Computed values

Task: estimate the PBE+D3(BJ)-ATM result for KSrCO3F in P-6m2.
Answer: lowest optical phonon at the zone centre (negative if imaginary) 69.83 cm⁻¹, mean electronic relative permittivity 2.330, long-wavelength refractive index (mean over directions) 1.526 and birefringence (extraordinary less ordinary index) -0.119
As measured, KSrCO3F (P-6m2) has a size of the birefringence of 0.1049 (at 1064 nm, refractive indices measured at five wavelengths).

Q: What does DFT (PBE) give for Bi8Se3S in No. 156 (+1.6% uniaxial strain along [0001]) (remark: doubtful)?
A: The energy relative to the unstrained cell is 1.140 meV/atom.

Q: What does GFN1-xTB (tight binding) give for Ge2Sn3Si3 in No. 160?
A: The volume is 26.5 Å³ per atom.

Task: estimate the GW (G0W0@PBE) result for zinc-blende AlP in F-43m (-1.6% biaxial strain in the (111) plane).
Answer: theoretical smallest direct gap 4.019 eV
In the lab, unstrained AlP (F-43m) shows a smallest direct gap of 3.62 eV.

Task: estimate the DFT (PBEsol) result for Nb2LiKO6 in No. 155.
Answer: hole mass (harmonic mean over directions) 1.965 m_e

Q: What does vdW-DF-C09 give for AgLi5Cl6 in No. 12 (+1% biaxial strain in the (010) plane)?
A: The theoretical band gap is 3.90 eV.

Task: estimate the DFT (r2SCAN) result for KH2PO3Te in No. 8.
Answer: theoretical smallest direct gap 3.554 eV

Q: What does DFT (r2SCAN) give for Hg5S4Se in No. 8 (remark: doubtful)?
A: The energy of formation is -0.20 eV per atom.

Q: What does DFT-LDA give for BaCl2 in P-62m (-0.5% uniaxial strain along [11-20])?
A: The theoretical smallest direct gap is 4.253 eV.

Q: What does r2SCAN+D3(BJ) give for Zn2Mg3O5 in No. 166?
A: The volume is 9.3 Å³ per atom.

Q: What does DFT (PBE) give for Hg2Sr2CTe in No. 174?
A: The lattice constant a is 8.006 Å, the lattice constant c is 8.861 Å, the density is 7.252 g/cm³, the mean distance to the nearest neighbour is 2.905 Å, the shortest distance from Te to its first shell of neighbours is 3.203 Å and the longest distance from Te to its first shell of neighbours is 3.511 Å.

Task: estimate the DFT (PBEsol) result for kappa-phase W4Hf9S.
Answer: density of states within about 0.4 eV of the Fermi level 0.829 states/eV per atom

Task: estimate the DFT (r2SCAN) result for HfMoCN in R3m.
Answer: energy of formation -0.92 eV per atom

Task: estimate the r2SCAN+D3(BJ) result for GeGa4Te7 in P-3m1 (remark: doubtful: it includes the strain energy of another functional's geometry).
Answer: energy of formation -0.17 eV per atom

Q: What does BLYP give for L12 Ni3Ge?
A: The mean Fermi velocity is 1.617 10⁵ m/s.

Task: estimate the DFT (PBEsol) result for WRuO5 in No. 38.
Answer: volume 12.8 Å³ per atom

Q: What does EAM (force field) give for AuNi2Ti in No. 225?
A: The volume is 14.2 Å³ per atom.

Task: estimate the GFN1-xTB (tight binding) result for Ge2Si in No. 12 (+0.5% biaxial strain in the (001) plane).
Answer: lowest optical phonon at the zone centre (negative if imaginary) 71.69 cm⁻¹

Q: What does MACE-MPA-0+D3(BJ) (machine-learned potential) give for CuAgCl2 in No. 156 (+2.4% biaxial strain in the (0001) plane) (remark: without LO-TO splitting)?
A: The top optical phonon is 250 cm⁻¹.

Task: estimate the hybrid DFT (HSE06) result for InF3 in R-3c (started as R-3c).
Answer: theoretical smallest direct gap 6.450 eV
When it is measured, the band gap is 8.2 eV.

Q: What does DFT (PBE) give for Cu2V6CO in No. 123 (-1.5% biaxial strain in the (001) plane)?
A: The lattice constant a is 3.867 Å, the lattice constant c is 7.922 Å, the density is 6.460 g/cm³, the mean distance to the nearest neighbour is 2.102 Å, the shortest distance from O to its first shell of neighbours is 1.933 Å and the longest distance from O to its first shell of neighbours is 1.986 Å.

Task: estimate the PET-OMAD-S (machine-learned potential) result for CoVSi in No. 62 (+1.5% biaxial strain in the (001) plane).
Answer: volume 11.9 Å³ per atom
Experiment gives unstrained CoVSi (Pnma) a volume of 12.23 Å³/atom (293 K, diffraction).

Task: estimate the DFT (PBEsol) result for PdNiGe2 in Pmn21 (+1.2% uniaxial strain along [010]).
Answer: volume 14.6 Å³ per atom

Task: estimate the DFT (PBE) result for a sheet of VMoSe4.
Answer: net moment 0.13 μB per atom